Calculated properties

GaAl$_{3}$N$_{3}$Sb in P3m1 | rVV10 | density of electronic states g(E) within roughly 0.2 eV on either side of the Fermi level 0.150 states/eV per atom
Cd$_{2}$STe in R-3m | HSE06 hybrid DFT | computed band gap 0.0 eV
Ta$_{2}$WMo in P4/mmm | r2SCAN meta-GGA | density of electronic states g(E) within roughly 0.2 eV on either side of the Fermi level 0.717 states/eV per atom | ⟨v$_{F}$⟩ 6.450 10⁵ m/s | unscreened plasma energy averaged over polarisation directions 7.781 eV | intraband plasma energy for polarisation parallel to the basal plane 7.818 eV | c-axis Drude plasma frequency 7.707 eV | direction-averaged ρλ 6.735 10⁻¹⁶ Ω m²
ScZn$_{2}$ in P-62m | DFT (PBEsol) | E$_{f}$ -0.4 eV atom⁻¹
GdY5Ag4Al2 in I4/mmm | r2SCAN meta-GGA | density of electronic states g(E) within roughly 0.4 eV on either side of the Fermi level 0.641 states/eV per atom | spin polarization P close to the Fermi level 13.11 % | largest normal-mode wavenumber at the simulation cell's Brillouin-zone center 261.9 1/cm | maximum atom-resolved spin moment 7.256 μB | alloy formation enthalpy from the P4/mmm parent compounds Y$_{3}$Ag$_{2}$Al and Gd$_{3}$Ag$_{2}$Al 1.810 meV atom⁻¹
PtIn in R-3m | r2SCAN meta-GGA (remark: doubtful: the cells may differ in a second way, such as a distortion that only some of them made, so their differences needn't come from the stated change) | largest normal-mode wavenumber at the simulation cell's Brillouin-zone center 146.6 1/cm
CsAlS$_{2}$ in C2/c, uniaxial strain ∥ [010]: +0.8% | sX-LDA | computed band gap 3.8 eV
ZrOSe in P4/nmm | HSE06 hybrid DFT | computed direct gap E$_{g}$,dir 1.393 eV
ScBi$_{2}$SbS$_{6}$ in P1 | DFT-LDA | E$_{f}$ -0.8 eV atom⁻¹
MnGa in Cmcm, +3.6% shear strain between [100] and [010] | PET-OMat-S (machine-learned potential) (remark: without LO-TO splitting) | highest Γ-point phonon frequency 265 1/cm
TiGeO4 in Cmmm, +0.75% uniaxial strain along [001] | rigid-ion Morse (force field) | strain energy per atom 0.703 meV atom⁻¹ | axial stress under uniaxial loading (tensile positive) 3.009 GPa
HfTiNbZn in P4mm | HSEsol | computed band gap 0.0 eV
MnCuZn$_{6}$ in P4/mmm | HSE06 hybrid DFT | cell volume per atom 14 Å³/atom
ScTiPt$_{2}$ in P4/mmm | HSE06 hybrid DFT (remark: doubtful: it includes the strain energy of another functional's geometry) | E$_{f}$ -1.2 eV atom⁻¹
MgZnSe$_{2}$ in P-4m2, P = 3 GPa | r2SCAN meta-GGA | volume change -4.539 %
Ag2CuIn in P4/mmm | r2SCAN-L (remark: doubtful: it includes the strain energy of another functional's geometry) | E$_{f}$ 0.1 eV atom⁻¹
MgHfN$_{2}$ in R-3m | r2SCAN meta-GGA | unit-cell parameter a 3.173 angstrom | c lattice constant 15.31 angstrom | ρ 8.616 g cm⁻³ | mean nearest-neighbour distance 2.213 angstrom | minimum first-shell distance around Hf 2.194 angstrom | maximum distance from Hf to its first-shell neighbors 2.194 angstrom
MgZn3O4 in P-43m | HSE06 hybrid DFT | computed band gap 3.0 eV [measured: Mg0.25Zn0.75O (alloy, wurtzite, P63mc): band gap = 3.8 eV (film, 300 K, optical absorption)]
BaMnGe in P4/nmm, -2% biaxial strain in the (100) plane | DFT (PBEsol) (remark: doubtful: this method may have relaxed the cell to another structure than the given one) | frequency of the lowest Γ-point optical mode (negative values denote imaginary frequencies) 61.33 1/cm
kesterite-type Cu$_{2}$ZnSnSe$_{4}$, +4.5% [110]/[001] shear strain | HSE06 hybrid DFT | computed direct gap E$_{g}$,dir 0.826 eV | strain energy per atom 5.566 meV atom⁻¹ | τ$_{shear}$ 1.690 GPa [measured: unstrained Cu2ZnSnSe4 (tetragonal, I-4): band gap = 1.0 eV]
Pb$_{6}$SiO$_{8}$ in F-43m | r2SCAN meta-GGA | computed direct gap E$_{g}$,dir 2.790 eV
Ba$_{3}$Hf$_{2}$ZrO$_{9}$ in P-3m1 | DFT (PBEsol) | static relative permittivity 54
MgYPdRh in F-43m, at the lattice parameters of MgYPdAg | DFT (PBEsol) | bulk resistivity at room temperature 17 μΩ cm
Cd$_{5}$S$_{4}$Se in Cm, uniaxial strain ∥ [010]: +3% | DFT (PBEsol) (remark: without LO-TO splitting) | highest Γ-point phonon frequency 289 1/cm